First-principles data

Formula	Space group	System	Method	Remark	Result	measured
Al2GaBNP3	Amm2	carbon replacing nitrogen (C_{N}), 1-in-4 replacement	PBEsol+D3	doubtful: it includes the strain energy of another functional's geometry	substitution energy 2.60 eV	-
AgGaNBr	R3m	(11-20) slab, t_film = 10.0 Å	DFT (PBEsol)	-	electron affinity 5.55 eV	-
rhombohedral GeTe	-	(11-20) slab, t_film = 8.5 Å	DFT (r2SCAN)	doubtful: it includes the strain energy of another functional's geometry	surface energy 0.26 J/m²	-
orthorhombic CrB	-	-	AM05	-	density of states within about 0.4 eV of the Fermi level 0.684 states/eV per atom	-
TaMn	Cmmm	(100) slab, t_film = 6.4 Å	DFT (PBE)	-	mean distance to the nearest neighbour 2.556 Å; distance between the film's outermost nuclei 4.984 Å; shortest distance between two atoms 2.477 Å	-
Föppl-structure LiO	-	neutral lithium interstitial (Li_{i}), O-rich limit, 32-atom supercell	DFT (PBE)	-	formation energy 2.28 eV	-
La2LuScO6	P3m1	-	DFT (r2SCAN)	-	highest zone-centre vibration of the computed cell 642.3 cm⁻¹	-
rhombohedral Sb	R-3m	-	DFT (PBEsol)	-	volume 29.6 Å³ per atom	volume = 30.14 Å³/atom (diffraction)
Al2AsSb	R3m	(11-20) surface, 4.2 Å film	PBEsol+D3(BJ)	-	electron affinity 3.76 eV	-
MgZnO2	R-3m	(11-20) surface, 4.5 Å film	DFT (PBE)	-	ionization potential 4.31 eV	-
wurtzite ZnS	-	(11-20) slab, t_film = 7.7 Å	revPBE	-	calculated smallest direct gap 2.740 eV	bulk ZnS (2H, P63mc): band gap = 3.91 eV (2 K, gap at Gamma)
NbW3SeS3Te4	Pm	-	PET-OMat-S (machine-learned potential)	doubtful: it includes the strain energy of another functional's geometry	energy of mixing from NbW3Se4Te4 and NbW3S4Te4 in the Pm structure -3.719 meV/atom	-
Pb3SiC2	-	fluorine replacing carbon (F_{C}) (4-fold site) in a sheet, 1-in-8 replacement	DFT (PBEsol)	doubtful	density of states within about 0.4 eV of the Fermi level 0.323 states/eV per atom	-
InAlGa2O6	R3	-	DFT (PBE)	doubtful: it includes the strain energy of another functional's geometry	energy of mixing from InAl3O6 and InGa3O6 in the R3 structure 3.699 meV/atom	-
PdTa2S4Se2	Cm	-	DFT (PBEsol)	-	density of states within about 0.4 eV of the Fermi level 0.182 states/eV per atom	-
Sn4GeSi3	Pmm2	-	DFT (PBEsol)	-	formation energy 0.15 eV per atom	-
GaAlS3	C2/m	(100) slab, t_film = 7.6 Å	PBEsol+D3	-	calculated band gap 0.66 eV	-
Ga2AlAsSb2	P3m1	(11-20) surface, 4.2 Å film	SCAN	doubtful: it includes the strain energy of another functional's geometry	surface energy 0.49 J/m²	-
Ge2N2O	Cmc2_1	(110) slab, t_film = 4.9 Å	DFT (PBEsol)	-	surface energy 1.37 J/m²	-
bronze-phase TiO2	-	(110) slab, t_film = 7.2 Å	HSEsol	-	electron affinity 4.10 eV	TiO2 (phase not stated): electron affinity = 4.8 eV (single crystal, (110) face, derived from measured work function minus bulk Fermi level depth, UPS and conductivity)
NiFe	P4mm	(110) surface, 5.3 Å film	MACE-MPA-0 (machine-learned potential)	-	surface energy 2.38 J/m²	-
ordered Ga0.125Al0.875N	Pm	neutral nitrogen-site vacancy (V_{N}) (site 3 of 8), 32-atom host supercell	DFT (r2SCAN)	doubtful	net spin moment of the cell 0.500 μB; largest spin moment on one atom 0.027 μB	-
ordered GaSe0.875S0.125	P3m1	neutral selenium-site vacancy (V_{Se}) (site 2 of 7), 48-atom host supercell	PBE+D4	-	calculated widest gap near the Fermi level 0.435 eV; calculated gap between filled and empty levels 0.435 eV	-
Pb3CdSe4	R-3m	aluminum replacing lead (Al_{Pb}) (site 1 of 2), 1-in-12 replacement	DFT (r2SCAN)	doubtful: it includes the strain energy of another functional's geometry	substitution energy 0.79 eV	-
Li2Mg	Cmcm	(100) surface, 4.9 Å film	r²SCAN+D3(BJ)	-	surface energy 0.57 J/m²	-
hcp Pt	P63/mmc	(10-10) surface, 7.2 Å film	DFT (PBEsol)	doubtful	density of states within about 0.4 eV of the Fermi level 1.551 states/eV per atom	-
GeSiCSn	R3m	arsenic replacing tin (As_{Sn}), 1-in-7 replacement	DFT (PBEsol)	-	density of states within about 0.4 eV of the Fermi level 0.153 states/eV per atom	-
LaY	P-6m2	(11-20) slab, t_film = 5.3 Å	vdW-DF-C09	-	density of states within about 0.2 eV of the Fermi level 1.879 states/eV per atom	-
cubic Li2S	-	neutral interstitial hydrogen (H_{i}), S-rich limit, 48-atom supercell	rSCAN	doubtful: it includes the strain energy of another functional's geometry	formation energy 2.10 eV	-
CuAl3	C2/m	(010) slab, t_film = 8.4 Å	DFT (PBE)	doubtful: it includes the strain energy of another functional's geometry	surface energy 0.94 J/m²	-
demicheleite-(Cl) (BiSCl)	Pnma	-	PBE+D3(BJ)	-	volume 25.3 Å³ per atom	volume = 25.79 Å³/atom (diffraction)
alpha-Ga4GeO8	-	silicon replacing gallium (Si_{Ga}) (6-fold site), 1-in-8 replacement	MACE-MPA-0 (machine-learned potential)	-	substitution energy -1.51 eV	-